Calculated properties

At the HSE06 hybrid DFT level, Zn2HfGeO6 in C2/m, No. 12 shows a volume of 12.4 Å³/atom. According to r2SCAN meta-GGA, PtSi2 in Fm-3m (no spin) has a volume of 16.0 Å³/atom. At the r2SCAN+rVV10 level, Fr4SnTe4 in I-42m, No. 121 shows a volume of 52.0 Å³/atom. At the r2SCAN meta-GGA level, Ba2Bi2OSe4 in P2_1/m, No. 11 shows a volume of 29.5 Å³/atom. According to r2SCAN meta-GGA, ZrTa5C2 in C2/m has a volume of 15.5 Å³/atom. According to r2SCAN meta-GGA, Ta2MoN5 in P21/c has a volume of 12.6 Å³/atom. At the r2SCAN meta-GGA level, Au2RuO3 in P6/mmm, No. 191 shows a volume of 14.6 Å³/atom. According to r2SCAN+U, Cu3Ir4O12 in Im-3, No. 204 has a volume of 10.7 Å³/atom. At the r2SCAN+rVV10 level, SnNbSe4 in P3m1, No. 156 shows a volume of 24.5 Å³/atom. Measurements on PtSb2 (Pa-3) find a volume of 22.28 Å³/atom (diffraction). According to r2SCAN+rVV10, PtSb2 in Pnnm (no spin) has a volume of 23.5 Å³/atom. At the r2SCAN+rVV10 level, Cu2Be2GeO5 in P21/m shows a volume of 9.0 Å³/atom. At the r2SCAN meta-GGA level, Ca4SiO2 in Amm2 shows a volume of 19.2 Å³/atom. According to r2SCAN meta-GGA, Fe4Pt in R-3m, No. 166 has a volume of 12.7 Å³/atom. At the r2SCAN meta-GGA level, SrInRuO5 in C2/m, No. 12 shows a volume of 12.9 Å³/atom. At the r2SCAN+U+rVV10 level, MnFeO2(OH) in Pbcn shows a volume of 9.7 Å³/atom. According to r2SCAN+rVV10, Sn4Sb3 in R-3m has a volume of 29.0 Å³/atom. At the r2SCAN+rVV10 level, Cu(OH)Br in P2_1/c, No. 14 shows a volume of 14.7 Å³/atom. At the r2SCAN meta-GGA level, V2Mo5N8 in P31m, No. 157 shows a volume of 9.9 Å³/atom. According to r2SCAN meta-GGA, Th2HfNbSb2 in Immm has a volume of 26.0 Å³/atom. According to r2SCAN meta-GGA, AuInHfF6 in P-1, No. 2 (NM calculation) has a volume of 14.9 Å³/atom. According to r2SCAN meta-GGA, Sc3AlCrN5 in Pm has a volume of 10.7 Å³/atom. At the r2SCAN meta-GGA level, spinel ZnGa2O4 in Fd-3m, No. 227 (NM calculation) shows a volume of 10.3 Å³/atom. According to r2SCAN meta-GGA, Zr2Zn2Sn in Fdd2 has a volume of 19.1 Å³/atom. At the r2SCAN+rVV10 level, Cr2WSe5 in P-3, No. 147 shows a volume of 20.6 Å³/atom.